When chalcopyrite AgInSe₂ (space group I4̄2d, tetragonal) (biaxial ε_∥ = +1%, (110) plane) is calculated with PET-OMat-S (machine-learned potential), the lowest ω_opt(Γ) (< 0 if imaginary) is 28.84 cm^-1. When CdSe (space group R3m, rhombohedral) is calculated with SCAN+rVV10, the volume per atom is 28.4 Å³ per atom. Measurements on CdSe (P63mc) find a volume of 28.05 Å³/atom (diffraction). We ran MGGAC on MnTe (space group I-4m2) and found that its magnetic moment is 0.00 μB/atom. When Ag₂Cl₆Ra (space group Immm, orthorhombic) is calculated with PBEsol (remark: without LO-TO splitting), the highest Γ-point phonon frequency is 318 cm^-1. We ran HSE06 on Ga₂Li₂SSe₃ (space group C2, monoclinic) and found that its volume per atom is 22.5 Å³ per atom. We ran r²SCAN on AlB₂GaN₄ (space group Amm2, orthorhombic) ((001) in-plane biaxial strain of -2.25%, no out-of-plane cell relaxation) and found that its strain energy per atom is 17.44 meV per atom and its mean biaxial stress (tension positive) is -15.15 GPa. We ran HSE06 on O₈Sn₃Ti (space group Immm, orthorhombic) and found that its average distance from Ti to its 6 nearest neighbors is 1.974 Å. We ran PBEsol on zinc-blende InSb and found that its volume per atom is 34.7 Å³ per atom. Experimentally, it has a volume of 33.98 Å³/atom (diffraction).